[r²SCAN] CaLaRu₆B₄ (#47): volume = 13.3 Å³/atom
[r²SCAN] YbAgSn (#187): volume = 23.8 Å³/atom [experimental value: volume 24.03 Å³/atom (diffraction)]
[r2SCAN+rVV10] Cs₂P₂S₆ (#71): volume = 29.4 Å³/atom
[r²SCAN] YAgGa (#12): volume = 21.0 Å³/atom